| crystal | symmetry | case | measured | theory | remark | result |
|---|---|---|---|---|---|---|
| TiGeO₄ | No. 47 | uniaxial [100] strain of +2% | - | PET-MAD-S 1.6 (machine-learned potential) | - | total energy per atom referenced to zero strain 4.716 meV per atom; uniaxial stress (+ tensile, − compressive) 7.548 GPa |
| Mn2Ta2O7 | Fd-3m | spins alternating (001) planes | - | PBEsol | - | cell volume per atom 12.1 A^3/atom |
| CuYKO₃ | No. 44 | - | - | PBEsol | - | cell volume per atom 13.1 A^3/atom |
| cubic double perovskite ReCrSr₂O₆ | - | - | ReCrSr2O6 (Fm-3m): band gap 0.21 eV (film, optical absorption and electrical transport) | LDA (VWN) | doubtful | theoretical VBM–CBM gap 0.00 eV |
| TiGe₂O₆ | No. 21 | - | - | r2SCAN | doubtful | electron effective mass m* 2.36 m_e |
| TaPb₂ScS₆ | No. 225 | - | - | PBEsol | - | E_form -0.82 eV per atom |
| CoMnB₂ | No. 31 | - | - | PET-OMat-S (machine-learned potential) | - | cell volume per atom 8.1 A^3/atom |
| ordered Mg₀.₄Zn₀.₆O | No. 8 | uniaxial [100] strain of +1.5% | Mg0.4Zn0.6O (alloy, wurtzite, P63mc): optical gap 4.35 eV (film, 298 K, direct-gap plot, excitonic edge, barrier layer, optical transmittance) | LDA | - | theoretical smallest valence-to-conduction band gap at the same k-point 1.603 eV |
| Ti₂PbSrO₆ | No. 123 | (001)-plane biaxial strain: -1.2% | - | PBE | - | length of lattice vector a 3.903 Å; unit-cell edge length c 7.982 Å; density 6.645 g cm⁻³; average nearest-neighbor distance ⟨d_NN⟩ 2.122 Å; shortest Ti–X distance (X in the first shell) 1.952 Å; largest Ti–ligand distance in the first coordination shell 2.014 Å |
| Na₅In₃O₄ | No. 65 | pressurized to 5 GPa | - | PBEsol | - | cell volume per atom 15.5 A^3/atom |
| TiInCs₂H₆ | No. 225 | - | - | PBEsol | - | cell volume per atom 17.2 A^3/atom |
| Lu2InGaO6 | P-6m2 | - | - | MACE-MPA-0 (machine-learned potential) | - | B_0 158 GPa |
| Al₅NbTi₂ | No. 25 | biaxially strained by -3% in the (100) plane, cell otherwise fixed | - | WC | - | D(E) averaged from about 0.2 eV below to about 0.2 eV above E_F 0.462 states/eV per atom |
| ordered Mg₀.₃₇₅Cd₀.₁₂₅Zn₀.₅O | No. 6 | shear strain of +4.5% between the [001] and [010] directions | - | HSE06 | - | theoretical VBM–CBM gap 2.80 eV |
| TaRuBa₂O₆ | No. 225 | - | - | RPBE | - | net magnetic moment μ 0.10 μ_B/atom |
| ordered Hf₀.₅Ti₀.₅NbO₄ | No. 35 | - | - | PBEsol | - | net magnetic moment μ 0.13 μ_B/atom |
| wurtzite GaSb | No. 186 | biaxially strained by -3% in the (101̄0) plane, cell otherwise fixed | - | PET-OMAD-S (machine-learned potential) | - | lowest ω_opt(Γ) (< 0 if imaginary) 32.68 cm-1 |
| HfZrO4 | Cmmm | +1.6% uniaxial strain along [001], other dimensions held | - | PBEsol | - | total energy per atom referenced to zero strain 4.331 meV per atom; uniaxial stress (+ tensile, − compressive) 7.272 GPa |
| Bi₂SSeTe | - | 2D form, biaxially strained in plane by -0.75% | - | PBEsol | - | average nearest-neighbor distance ⟨d_NN⟩ 2.872 Å; separation of the outermost nuclei along the surface normal 7.194 Å; shortest Te–X distance (X in the first shell) 3.200 Å; largest Te–ligand distance in the first coordination shell 3.200 Å |
| Ag₂Zr | No. 139 | - | - | PBE | without LO-TO splitting | highest-frequency Γ mode without LO–TO splitting 180 cm-1 |
| InSc₃Y₂P₆ | No. 8 | - | - | r2SCAN | doubtful: it includes the strain energy of another functional's geometry | E_form -1.42 eV per atom |
| WSSe | P-6m2 | - | - | optB88-vdW | - | cell volume per atom 19.9 A^3/atom |
| 2H-SiC | P63mc | +2.4% uniaxial strain along [1-100] | unstrained SiC (2H, P63mc): band gap 3.33 eV (indirect, exciton gap) | GW (G0W0 from PBE) | - | theoretical VBM–CBM gap 3.11 eV |
| SbGaPAs | No. 160 | - | - | PBE | doubtful: it includes the strain energy of another functional's geometry | E_form 0.05 eV per atom |